Computed values

MACE-MPA-0 (machine-learned potential) gives the Ti-Fe-Zn-In compound Ti6Fe4ZnIn (I4/mmm) a transverse speed of sound in a polycrystal of 2.969 km/s and an elastic Debye temperature of 404.3 K.
optB88-vdW+SOC gives the Cr-Rh compound CrRh3 (Pm-3m) a density of states within about 0.2 eV of the Fermi level of 1.024 states/eV per atom, a largest spin moment on one atom of 1.780 μB and a largest orbital moment on one atom, in size of 0.021 μB.
r2SCAN predicts that Ag2SnSb2 (R-3m) (on the lattice of Au2SnSb2) has a density of states within about 0.2 eV of the Fermi level of 0.459 states/eV per atom.
HSE06 predicts that Mg2Cd2Se3S (Pmm2) (remark: doubtful: it includes the strain energy of another functional's geometry) has an energy of mixing from MgCdS2 and MgCdSe2 in the Pmmn structure of 5.746 meV/atom.
MACE-MPA-0 (machine-learned potential) predicts that the Ba-Pt-Li compound BaPt2Li4 (I4/mmm) (remark: doubtful: the cell is unstable against strain in DFT) has an elastic constant C44 of 11.76 GPa and a Poisson's ratio (Hill average) of 0.406.
r2SCAN gives Ta2Si3C4Ge (I-4m2) (under biaxial strain of -1.5% in the (110) plane) a volume of 13 Å³ per atom.
PBEsol gives Hg6STe5 (C222) a lowest optical phonon at the zone centre (negative if imaginary) of 17.47 cm⁻¹, a mean lattice thermal conductivity at 300 K of 0.606 W/(m K) and a mean lattice thermal conductivity at 300 K with a single isotope of each element of 0.607 W/(m K).
PBEsol predicts that lutetium aluminum oxide (LuAlO3) (Imma) has a formation energy of -3.4 eV per atom.
AM05 predicts that calcium molybdenum oxide (CaMo2O4) (I41/amd) (+3.6% [100] uniaxial strain, lateral dimensions fixed) has a largest spin moment on one atom of 1.641 μB.
PBEsol gives MgRuO4 (Pnc2) a formation energy of -1.5 eV per atom.
LDA gives titanium indium oxide (Ti6In2O) (Fm-3m) a formation energy of -0.9 eV per atom.
PBEsol gives Pd2P4S11O (P2) (remark: doubtful) a mean electronic relative permittivity of 8.055 and a long-wavelength refractive index (mean over directions) of 2.838.
Experiment gives VO2 (low-temperature phase, P21/c) at ambient pressure a highest zone-centre phonon of 710 cm⁻¹ (infrared-active, E perpendicular to a_m, infrared spectroscopy). SevenNet-l3i5 (machine-learned potential) gives rutile VO2 (P42/mnm) (10 GPa) (remark: without LO-TO splitting) a highest zone-center phonon of 747 cm⁻¹.
HSE06 predicts that ZrMoS2Te2 (P3m1) (remark: doubtful: it includes the strain energy of another functional's geometry) has a formation energy of -0.8 eV per atom.
MACE-MPA-0 (machine-learned potential) predicts that In3YSb2Te6 (Cm) has a lowest optical phonon at the zone centre (negative if imaginary) of 36.40 cm⁻¹.
HSE06+BSE predicts that cesium rubidium gallium fluoride (Cs2RbGaF6) (R-3) has a binding energy of the lowest direct exciton of 1.946 eV, an energy of the lowest bright exciton of 7.078 eV and a refractive index at 589 nm with excitons of 1.544.
LDA predicts that silver chromium nickel selenide (AgCr4NiSe8) (F-43m) (remark: doubtful) has a density of states within about 0.4 eV of the Fermi level of 0.493 states/eV per atom, a spin polarisation near the Fermi level of 55.84 % and a largest spin moment on one atom of 2.593 μB.
SOGGA predicts that Ba2CN2BrI (Cm) (1.5 GPa) (remark: without LO-TO splitting) has a highest zone-center phonon of 2024 cm⁻¹.
HSE12s gives calcium rhodium arsenide (Ca2Rh3As) (R-3m) a density of states within about 0.2 eV of the Fermi level of 0.382 states/eV per atom, a shear modulus (Hill average) of 52.96 GPa, a Young's modulus (Hill average) of 139.6 GPa, an elastic constant C11 of 211.4 GPa, an elastic constant C12 of 68.83 GPa and an elastic constant C13 of 91.63 GPa.
SOGGA11 predicts that barium strontium nickel oxide (BaSr2NiO4) (C2/c) (2.5 GPa) has a largest spin moment on one atom of 1.278 μB.
PBEsol predicts that cadmium mercury zinc sulfide (Cd3Hg2Zn3S8) (P3m1) (3 GPa) has a calculated smallest direct gap of 0.613 eV.
rVV10 gives vanadium platinum germanide (VPtGe) (P21/m) (under biaxial strain of +3% in the (100) plane) a density of states within about 0.2 eV of the Fermi level of 0.615 states/eV per atom.
Stillinger-Weber (force field) predicts that ordered HgSe0.5Te0.5 (R3m) (under biaxial strain of +3% in the (11-20) plane) has a volume of 32 Å³ per atom.
Experiment gives GaP (F-43m) a volume of 20.24 Å³/atom (diffraction). LDA gives zinc-blende GaP (F-43m) a volume of 20 Å³ per atom.